Calculated properties

rhombohedral Au$_{3}$RbCs$_{2}$P$_{2}$ (space group R-3m) was studied in r2SCAN+rVV10, where its volumetric mass density equals 6.77 g/cm³, its energy relative to competing phases equals 30 meV atom⁻¹ and its cohesive energy (E$_{coh}$) equals 3.17 eV/atom. Within r²SCAN, tetragonal Bi$_{2}$Ag$_{2}$Ba (space group P4/nmm) is found to have an rms group velocity of electrons at the Fermi energy of 7.54 10⁵ m/s and an intermediate-to-minimum plasma frequency ratio of 3.0. trigonal PdRa$_{2}$H$_{4}$ (space group P-3m1) was studied in r²SCAN, where its magnetization M equals 0.00 μ_B/atom. Within HSE06, hexagonal ReNaKH$_{9}$ (space group P-62m) is found to have a calculated E$_{g}$ of 6.41 eV. Within HSE06, chalcopyrite MgSiP$_{2}$ (space group I-42d) is found to have a calculated minimum vertical gap between the valence and conduction bands of 1.97 eV. Experiment gives it a band gap of 2.34 eV (chalcopyrite, UV-vis-NIR transmittance). trigonal InLiP$_{2}$Se$_{6}$ (space group P-31c) was studied in r2SCAN+rVV10, where its magnetization M equals 0.00 μ_B/atom. NaMgSb (space group Pnma) was studied in r2SCAN+rVV10, where its m*$_{DOS}$,e equals 1.45 m₀, its minimum directional electron effective mass equals 0.40 m₀, its m*$_{e}$ along the heaviest axis equals 0.70 m₀, its energy of the next band above the CBM at the same k-point, relative to the CBM equals 0.73 eV, its m*$_{DOS}$,h equals 1.15 m₀ and its smallest principal effective mass of holes equals 0.28 m₀. tetragonal SnSrF$_{4}$ (space group P4/nmm) was studied in HSE06, where its calculated minimum vertical gap between the valence and conduction bands equals 4.64 eV. Ca2SiO4 (space group Pna21) (no spin) was studied in r²SCAN, where its volumetric mass density equals 3.17 g/cm³ and its cohesive energy (E$_{coh}$) equals 6.19 eV/atom. As measured, Ca2SiO4 (α'L, Pna21) has a density of 3.158 g/cm³ (high-temperature polymorph). tetragonal BeLa$_{2}$N$_{2}$ (space group I4/mmm) was studied in r²SCAN, where its volumetric mass density equals 6.36 g/cm³, its energy relative to competing phases equals 47 meV atom⁻¹, its cohesive energy (E$_{coh}$) equals 5.46 eV/atom and its electronic density of states at the Fermi level N(E$_{F}$) equals 0.46 per eV per atom. Ta2CP (space group P63/mmc) was studied in GGA-PBEsol, where its minimum eigenvalue of the electron-phonon resistivity tensor ρ$_{e}$-ph at 300 K equals 12.91 μΩ cm, its ratio of the largest to the smallest principal resistivity equals 1.17, its ρ$_{ph}$(77 K) from Ziman's resistivity formula equals 1.81 μΩ cm, its phonon-limited temperature coefficient of resistivity α (300 K) equals 0.41 % per K, its τ$_{Drude}$(300 K) equals 11.0 fs and its DFT-PBEsol intraband plasma frequency equals 5.57 eV. Within r2SCAN+U+rVV10, cubic MnHgCs$_{2}$Cl$_{6}$ (space group Fm-3m) is found to have a calculated minimum vertical gap between the valence and conduction bands of 1.02 eV. tetragonal Tc$_{3}$Ti (space group P4/mmm) was studied in r2SCAN, harmonic, where its lowest zone-centre optical mode frequency calculated with r2SCAN (negative if imaginary) equals 155 1/cm, its highest zone-centre mode frequency from r²SCAN, neglecting LO–TO splitting equals 275 1/cm, its lowest r2SCAN vibrational frequency among modes that double the unit cell (negative for an imaginary mode) equals 80 1/cm, its largest-magnitude imaginary frequency in the r2SCAN phonon spectrum (shown as negative, 0 if none) equals -54 1/cm and its r²SCAN maximum phonon frequency ω$_{max}$ equals 334 1/cm. Within r²SCAN, orthorhombic La$_{2}$NCl$_{3}$ (space group Ibam) is found to have a ΔE$_{f}$ of -2.55 eV/atom. Within GGA-PBE, trigonal AlCo$_{2}$Ge$_{2}$ (space group P-3m1) (compare: mixture) is found to have an equilibrium volume V$_{0}$ (GGA-PBE) of 13.74 A^3/atom and a GGA-PBE formation energy E$_{form}$ of -0.288 eV/atom. Within GGA-PBEsol, tetragonal BeCa$_{2}$Ge$_{2}$O$_{7}$ (space group P-42$_{1}$m) is found to have a static ε$_{r}$ of 10.3.